DFT (PBE) run on CuPt [P4/mmm], neutral Cu vacancy (next to 12 Cu), 24-atom cell finished: density of states within about 0.4 eV of the Fermi energy = 0.804 states/eV per atom
PBE+D3(BJ) run on PbZrS2F2 [P4mm], sheet, 3 layers finished: mean nearest-neighbor separation = 2.440 Å, thickness between the outermost atoms = 20.16 Å, mean interlayer distance = 7.641 Å
PET-MAD-S 1.6 (machine-learned potential) run on (010) BiSbSeTe2 surface [#8], thickness t = 4.2 Å finished: surface energy = 0.19 J m-2
DFT (PBE) run on Nb2C [#164], P on the C site (P_C), 1/9 substitution finished: unit-cell parameter a = 3.173 Å, cell length c = 5.000 Å, average distance from the impurity site to the 6 nearest atoms = 2.348 Å, ΔV_atom/V_atom = 2.765 %
DFT (PBEsol) run on PbGe2Si9C12 [P3m1] finished: hole effective mass (harmonic mean over directions) = 0.802 m_0, ΔH_mix relative to PbSi3C4 (P-43m) and GeSi3C4 (P-43m) = 5.871 meV atom⁻¹
DFT (PBE) run on Cd3ZnS4 [#156], Ga on the Zn site (Ga_Zn), biaxially strained by -2.4% in the ordered crystal's own (0001) plane, 1 out of 4 (remark: doubtful: it includes the strain energy of another functional's geometry) finished: substitutional energy = 1.19 eV
RPBE run on SiGe2N4 [#74] (remark: doubtful: it includes the strain energy of another functional's geometry) finished: ΔE_f = -0.04 eV per atom
DFT-LDA run on (11-20) YSc surface [#187], thickness t = 5.2 Å (remark: doubtful: it includes the strain energy of another functional's geometry) finished: surface energy = 1.28 J m-2
PBE+D3(BJ) run on Sb4SeTe5 [P2/m], Cl substituting for Se, 1 in 4 finished: calculated ε(lowest unoccupied) − ε(highest occupied) = 0.000 eV
DFT (PBE) run on Cs2PbSnBr3Cl3 [#65] (remark: doubtful: the cell and its end members may not have kept one structure) finished: ΔH_mix relative to Cs2PbSnBr6 (P4/mmm) and Cs2PbSnCl6 (P4/mmm) = 2.684 meV atom⁻¹
DFT-LDA run on InGaS2 [#160], two-dimensional (2D) nanosheet, 2-layer-thick film (remark: doubtful) finished: electron affinity = 5.13 eV
optB86b-vdW run on 3R-MoS2, two-dimensional (2D) nanosheet, 3-layer-thick film (remark: doubtful) finished: E_vac − E_VBM = 5.49 eV; vs expt.: MoS2 (2H monolayer, P63/mmc): ionisation energy = 6.02 eV (monolayer, UPS)
PW91 run on ReCoP [Pnma] finished: density of states within about 0.4 eV of the Fermi energy = 0.790 states/eV per atom
DFT-LDA run on (010) alpha-V2O5 surface, thickness t = 17.4 Å finished: electron affinity = 6.06 eV; vs expt.: V2O5 (Pmmn): electron affinity = 6.46 eV
PW91 run on Ga3AlO6 [R3] (remark: doubtful: it includes the strain energy of another functional's geometry) finished: ΔE_f = -2.14 eV per atom
DFT (PBEsol) run on ZnMn2S4 [#141] finished: unit-cell parameter a = 6.811 Å, cell length c = 9.636 Å